Calculated properties

1. triclinic GaSi2PO2N4 (P1): DFT (r2SCAN) cell volume per atom 12.2 Å3/atom
2. beta-CdTeO3 (Pnma): DFT (r2SCAN) cell volume per atom 15.1 Å3/atom [experiment: volume = 14.95 Å³/atom (293 K, diffraction)]
3. tetragonal Mg2ZnN2 (I4/mmm): DFT (r2SCAN) cell volume per atom 15.9 Å3/atom
4. NdB2C (Pmma): DFT (r2SCAN) cell volume per atom 12.3 Å3/atom